Crystal & Symmetry & System & observed & Method & Remark & Result \\
\hline
V2MnFe(110) surface & P4/mmm & d_slab = 4.0 Å & - & BLYP & doubtful: it includes the strain energy of another functional's geometry & γ_surf 2.2 J m⁻² \\
delafossite LaCuO2 & - & - & a = 3.83, c = 17.1 Å (diffraction) & PBEsol & - & lattice parameter a 3.823 Å; lattice parameter c 16.87 Å; mass per unit volume 5.470 g cm⁻³; mean nearest-neighbour (NN) spacing 1.960 Å; shortest interatomic distance 1.805 Å \\
rutile TiO2 & - & Pd_Ti, dopant: Pd, 25% & undoped TiO2 (rutile, P42/mnm): band gap = 3.1 eV (bulk) & PBE+U & doubtful & calculated widest band gap in the vicinity of the Fermi level 0.355 eV \\
ordered Cd0.4Hg0.2Zn0.4S & R3m & O_i^{0}, 30-atom supercell, elemental reference states & - & r2SCAN+rVV10 & doubtful: it includes the strain energy of another functional's geometry & defect formation energy -0.1 eV \\
Mg2YLu3 & C2 & - & - & r2SCAN+rVV10 & - & average DOS within approximately ±0.4 eV of the Fermi level 1.198 states/eV per atom \\
MoCoSi & F-43m & (110) surface, 7.8 Å film & - & RPBE & doubtful: the gap is so narrow that the bands may be crossed or inverted & calculated min. direct gap 0.274 eV \\
Zr4TiN5 & R-3m & - & - & LDA & - & average DOS within approximately ±0.4 eV of the Fermi level 0.355 states/eV per atom \\
Mn2NiO3 & P-3m1 & - & - & PBE & - & magnetic moment 1.6 μB/atom \\
CsBrF6(11-20) surface & R-3 & d_slab = 4.0 Å & - & PBE & - & CBM depth below vacuum 4.4 eV \\
orthorhombic TiNiSi(100) surface & Pnma & d_slab = 12.3 Å & - & PBE & - & work function 4.7 eV \\
ZrSnTe4 & C2/m & - & - & rVV10 & - & mass per unit volume 6.098 g cm⁻³; mean nearest-neighbour (NN) spacing 2.977 Å; lattice parameter a 7.150 Å; unit cell dimension b 4.113 Å; lattice parameter c 13.56 Å; conventional unit-cell parameter β 100.4 ° \\
Cd2ZnS2Se & P3m1 & - & - & HSE06@PBE & - & calculated min. direct gap 1.920 eV \\